Calculated properties

Task: estimate the PET-OMat-S+D3(BJ) (machine-learned potential) result for rhombohedral Mg5ZnS3Se3 (R3).
Answer: cell volume per atom 23.5 Å³/atom

Q: What does SCAN give for tetragonal hafnium gallium arsenide (Hf2GaAs3) (P-4m2)?
A: The cell volume per atom is 18.1 Å³/atom.

Q: What does r2SCAN give for tetragonal MoPt3Al2 intermetallic (P4/mmm)?
A: The cell volume per atom is 14.6 Å³/atom.

Q: What does PET-OMAD-S (machine-learned potential) give for monoclinic Al2NP (Cm) (-2% uniaxial strain along [100])?
A: The cell volume per atom is 14.5 Å³/atom.

Q: What does r2SCAN+D3(BJ)-ATM give for NaCl-type NaBr?
A: The cell volume per atom is 25.7 Å³/atom.
Experiment gives it a volume of 26.65 Å³/atom (305 K, diffraction).

Task: estimate the PBEsol result for tetragonal Rb2AsOF5 (I4mm) (+0.5% biaxial strain in the (110) plane).
Answer: cell volume per atom 17.6 Å³/atom

Task: estimate the MS2 result for MgPt6Si (P4/mmm).
Answer: cell volume per atom 14.5 Å³/atom

Q: What does PBEsol give for tetragonal magnesium zinc nitride (Mg2ZnN2) (I4/mmm)?
A: The cell volume per atom is 11.8 Å³/atom.

Task: estimate the r2SCAN-L result for orthorhombic gold gallium boride (Au3Ga2B) (Pmm2).
Answer: cell volume per atom 16.8 Å³/atom

Q: What does HISS give for monoclinic CdHg3TeSe3 (Cm)?
A: The cell volume per atom is 30.1 Å³/atom.

Q: What does HSE06 give for orthorhombic Mg2Zn2S3Te (Amm2) (-3.6% uniaxial strain along [010])?
A: The cell volume per atom is 23.3 Å³/atom.

Q: What does r2SCAN+rVV10 give for tetragonal magnesium gallium lead nitride (MgGa2PbN4) (I-42m)?
A: The cell volume per atom is 13.0 Å³/atom.

Task: estimate the PBEsol result for triclinic AgAl7 intermetallic (P-1).
Answer: cell volume per atom 16.3 Å³/atom

Q: What does OFR2 give for Mg3ZnS2Te2 (Pmm2)?
A: The cell volume per atom is 26.1 Å³/atom.

Q: What does PBEsol give for orthorhombic hafnium niobium nitride (Hf2Nb2N3) (Imm2)?
A: The cell volume per atom is 12.3 Å³/atom.

Q: What does PBEsol give for LiNi2Au9 (P-3m1)?
A: The cell volume per atom is 15.5 Å³/atom.

Q: What does WC give for Li3ClI2 (Imm2) (+1.5% biaxial strain in the (001) plane)?
A: The cell volume per atom is 27.9 Å³/atom.

Q: What does r2SCAN give for orthorhombic Cu2GeS3 (Imm2)?
A: The cell volume per atom is 18.3 Å³/atom.

Q: What does mBEEF give for trigonal In4Al2P3Sb3 (P3m1) (+0.8% uniaxial strain along [11-20])?
A: The cell volume per atom is 28.5 Å³/atom.

Task: estimate the MACE-MPA-0 (machine-learned potential) result for tetragonal K2SO4 (I4/mmm) (remark: doubtful: it relaxed to a cell whose proportions differ from the given one's by over 8%).
Answer: cell volume per atom 15.1 Å³/atom
Experiment gives K2SO4 (Pnma) a volume of 15.17 Å³/atom (15 K, diffraction).

Task: estimate the MACE-MPA-0 (machine-learned potential) result for tetragonal copper thallium gallium sulfide (Cu2TlGaS4) (I-4).
Answer: cell volume per atom 20.9 Å³/atom

Task: estimate the SevenNet-l3i5 (machine-learned potential) result for tetragonal TiVW2 intermetallic (P4/mmm).
Answer: cell volume per atom 15.5 Å³/atom

Task: estimate the r2SCAN+rVV10 result for tetragonal perovskite BaPbO3 (+1% biaxial strain in the (100) plane).
Answer: cell volume per atom 15.7 Å³/atom
Measurements on unstrained BaPbO3 (C2/m) find a volume of 15.47 Å³/atom (diffraction).

Q: What does PET-MAD-S 1.6 (machine-learned potential) give for tetragonal Zr2MoAu intermetallic (P4/mmm)?
A: The cell volume per atom is 19.3 Å³/atom.

Q: What does HISS give for tetragonal cesium nickel fluoride (Cs2NiF5) (P4/mmm)?
A: The cell volume per atom is 21.0 Å³/atom.

Task: estimate the HSE06 result for TiCoPtAl (I-4m2).
Answer: cell volume per atom 13.5 Å³/atom

Task: estimate the PBEsol result for triclinic Al7P4Sb2As (P1).
Answer: cell volume per atom 23.0 Å³/atom

Task: estimate the PBEsol+SOC result for cubic AgCu intermetallic (Pm-3m).
Answer: cell volume per atom 14.0 Å³/atom

Q: What does PBEsol give for tetragonal Ga4Al2P3As3 (P-4m2) (+1.5% uniaxial strain along [100])?
A: The cell volume per atom is 21.6 Å³/atom.

Task: estimate the PBEsol result for Ca2V2O7 (C2/m).
Answer: cell volume per atom 14.6 Å³/atom

Task: estimate the r2SCAN+D3(BJ) result for trigonal rubidium palladium fluoride (Rb2PdF6) (P-3m1) (at 5 GPa).
Answer: cell volume per atom 14.1 Å³/atom
Experimentally, Rb2PdF6 (Fm-3m) at ambient pressure has a volume of 17.48 Å³/atom (diffraction).

Q: What does PBEsol give for orthorhombic Ag4Cd2InGa intermetallic (Cmmm)?
A: The cell volume per atom is 18.1 Å³/atom.